Calculated properties

Compound, Space group, Theory, Volume [Å³/atom], lab value
TiMoTc2, Fm-3m, r2SCAN, 14.8, -
Cd₂In₆Sn₂AsP₉, C2, r²SCAN+rVV10, 25.6, -
CaZn₂Ga₂Ge₂, P3̄m1, PBEsol, 20.0, -
NiTe₂O₅, Pnma, r²SCAN+U, 14.4, volume 14.20 Å³/atom (diffraction)